Simulation summary

According to PBEsol, LuZrSbO$_{6}$ [P312] (remark: without LO-TO splitting) has a highest zone-center phonon frequency of 651 cm⁻¹.
At the HSE06 level, SrMg2Au [Cmcm] shows a lowest optical phonon at the zone centre (negative if imaginary) of 51.20 cm⁻¹.
At the GAM level, CdHgSeTe [R3m] ((0001)-plane biaxial strain: +3%) shows a lowest optical phonon at the zone centre (negative if imaginary) of 19.33 cm⁻¹.
According to r2SCAN, Y$_{2}$InSc$_{3}$O$_{6}$ [C2/m] has a density of 4.463 g/cm³, a mean distance to the nearest neighbour of 2.086 Å, a lattice constant a of 6.063 Å, a lattice constant b of 10.49 Å, a lattice constant c of 6.448 Å and a β of the conventional cell of 108.3 °.
According to PBEsol, CaMg$_{3}$Se$_{4}$ [Cm] (under an applied pressure of 3 GPa) has a theoretical band gap of 1.86 eV.
At the r2SCAN level, Hf$_{4}$NiAl [I422] shows a formation energy of -0.26 eV per atom.
At the HSE06 level, YScIn$_{2}$N$_{4}$ [P$\bar{4}$2m] shows a theoretical band gap of 1.79 eV.
According to LAK, Sc$_{5}$Te [P4/mmm] has a theoretical band gap of 0.00 eV.
At the r2SCAN level, TiW$_{2}$MoSi$_{8}$ [Pmmm] shows an electron-phonon coupling constant λ of 0.210 and an electrons' mean free path at 300 K of 12.53 nm.
According to RS-DDH, TaIrGe [F$\bar{4}$3m] has a theoretical band gap of 1.27 eV. Experiment gives it a band gap of 1.64 eV (cubic half-Heusler (LiAlSi-type), ceramic, 300 K, UV-vis diffuse reflectance).
According to r2SCAN, TiZnAl [Immm] has an electron-phonon coupling constant λ of 0.179 and an electrons' mean free path at 300 K of 10.97 nm.
At the PBEsol level, AgGaSe2O8 [C2/m] (remark: doubtful) shows a static dielectric constant of 10.1.
At the HSE06+D3(BJ) level, AgAuCl4 [C2/c] (+1% biaxial strain in the (001) plane) shows a theoretical band gap of 1.98 eV.
At the HSE06 level, Y$_{2}$CoRu$_{3}$P$_{4}$ [C222] ((001)-plane biaxial strain: +2%) shows a volume of 15.3 Å³ per atom.
At the PET-OMat-S (machine-learned potential) level, CdHg$_{3}$ZnS$_{5}$ [R3m] shows a shear modulus (Hill average) of 17.98 GPa, a Young's modulus (Hill average) of 48.43 GPa, an elastic constant C11 of 79.64 GPa, an elastic constant C12 of 38.64 GPa, an elastic constant C13 of 36.65 GPa and an elastic constant C33 of 91.91 GPa.
According to optB88-vdW, Y$_{2}$C electride ((0001)-plane biaxial strain: -0.8%) has a density of states within about 0.2 eV of the Fermi level of 0.899 states/eV per atom, a mean Fermi velocity of 2.266 10⁵ m/s, an energy relative to the unstrained cell of 1.773 meV/atom and a mean in-plane stress, positive in tension of -1.522 GPa.
At the HSE06+D3(BJ) level, Bi2Sb2S2TeSe3 [Cm] shows a formation energy of -0.33 eV per atom.
At the r2SCAN level, BaAu$_{2}$Ga$_{2}$ [I4/mmm] shows a lowest optical phonon at the zone centre (negative if imaginary) of 57.25 cm⁻¹.
According to BEEF-vdW, La$_{2}$PtTe [R$\bar{3}$m] has a density of states within about 0.2 eV of the Fermi level of 0.646 states/eV per atom and a mean Fermi velocity of 2.695 10⁵ m/s.
According to PET-MAD-S 1.6 (machine-learned potential), Pt$_{2}$CuAl [I4/mmm] has a volume of 13.8 Å³ per atom.
At the AM05 level, Sn$_{2}$Si$_{3}$ [Cm] shows a density of states within about 0.4 eV of the Fermi level of 0.098 states/eV per atom.
At the r2SCAN level, ReO3-type CaHfF$_{6}$ shows a static dielectric constant of 5.2.
At the r2SCAN level, LaNi$_{4}$In [F$\bar{4}$3m] shows a formation energy of -0.26 eV per atom.
At the PBEsol level, K$_{3}$Mg$_{2}$BiO$_{6}$ [C2/m] shows an elastic Debye temperature of 460.3 K.
According to HSE06, CsRb2TcO4 [I-4] has a theoretical band gap of 2.21 eV.
At the rMS-RPBEl level, Ag$_{3}$NbSe$_{4}$ [P$\bar{4}$3m] shows a volume of 30.2 Å³ per atom.
At the PET-OMAD-S (machine-learned potential) level, ScInW$_{2}$N$_{6}$ [Pm] shows a volume of 14.0 Å³ per atom.
At the PBEsol level, YSbO$_{4}$ [Cmmm] shows a theoretical band gap of 1.28 eV.
According to rVV10, Ge$_{4}$S$_{7}$Te [Pm] (at the lattice parameters of Hf$_{4}$S$_{7}$Te) (remark: without LO-TO splitting) has a highest zone-center phonon frequency of 326 cm⁻¹.
According to r2SCAN, Nb4NiRu [P2/m] (remark: doubtful: the cell and its end members may not have kept one structure) has an energy of mixing from Nb2Ru and Nb2Ni in the I4/mmm structure of 107.6 meV/atom.
At the vdW-DF3-opt1 level, Hf$_{3}$LiAl$_{2}$ [P4/mmm] shows a bulk modulus of 74 GPa.
According to HSE06, AgGaCl$_{3}$Br [P1] (-2% [100] uniaxial strain) has a volume of 33.3 Å³ per atom.